Task: estimate the r2SCAN result for LaHfNbO₆ in P-31c, #163 (+1% biaxial strain parallel to (0001)).
Answer: cell volume per atom 14.4 Å³/atom

Task: estimate the r²SCAN+D3(BJ)-ATM result for Cd₃In₃P₃SeS₂ in Cm, #8.
Answer: cell volume per atom 25.8 Å³/atom

Q: What does HSE06 give for CaScTaAu₂ in I-4m2, #119?
A: The cell volume per atom is 23.1 Å³/atom.

Q: What does HISS give for Pt₂CuGa₂ in P-3m1, #164?
A: The cell volume per atom is 15.7 Å³/atom.

Task: estimate the PBEsol result for AgSF₆ in Fm-3m, #225.
Answer: cell volume per atom 16.8 Å³/atom

Task: estimate the r2SCAN result for Mn3FeNi2 in P4/mmm (+1.5% biaxial strain in the (110) plane).
Answer: cell volume per atom 12.6 Å³/atom

Task: estimate the PET-OMAD-S+D3(BJ) (machine-learned potential) result for epsilon-InSe in P-6m2 (+2.4% uniaxial strain along [0001]).
Answer: cell volume per atom 27.8 Å³/atom

Task: estimate the HSE06+D3(BJ) result for 1T-PtTe₂.
Answer: cell volume per atom 23.1 Å³/atom
As measured, it has a volume of 24.43 Å³/atom (diffraction).

Q: What does HISS give for CGe₂Si₅ in I-42m, #121?
A: The cell volume per atom is 17.4 Å³/atom.

Q: What does PBEsol give for SrCa₂Te₂Se in C2/m, #12 (remark: doubtful: it relaxed to a cell whose proportions differ from the given one's by over 8%)?
A: The cell volume per atom is 30.7 Å³/atom.

Task: estimate the PET-MAD-S 1.6 (machine-learned potential) result for NbVW in Imma, #74.
Answer: cell volume per atom 16.3 Å³/atom

Task: estimate the LDA result for CIN in R3m, #160 (external pressure of 1 GPa).
Answer: cell volume per atom 20.9 Å³/atom